| compound | symmetry | case | method | remark | volume [Å³/atom] | experiment |
|---|---|---|---|---|---|---|
| TiZn2Sb | P4/mmm, no. 123 | - | BLYP | - | 18.9 | - |
| KYS2 | P-3m1 | - | PET-OMat-S+D3(BJ) (machine-learned potential) | - | 25.5 | KYS2 (R-3m): volume 25.54 Å³/atom (293 K, diffraction) |
| Li2ZnGeTe2Se2 | P1, no. 1 | - | PBEsol | - | 25.9 | - |
| PtN2 | Pa-3, no. 205 | +0.75% uniaxial deformation along [001] | r²SCAN | - | 9.4 | - |
| Ba3SrNb2O9 | P-3m1, no. 164 | - | MACE-MPA-0 (machine-learned potential) | - | 16.4 | Ba3SrNb2O9 (P63/mmc): volume 16.33 Å³/atom (diffraction) |
| KIO3 | R3c, no. 161 | - | PET-OMAD-S (machine-learned potential) | - | 16.9 | KIO3 (P1): volume 17.78 Å³/atom (diffraction) |
| NaFeO3 | R-3c, no. 167 | - | HSE06 | not the ground state | 9.5 | - |
| Ti2WAl | Fm-3m | - | rev-vdW-DF2 | - | 15.9 | - |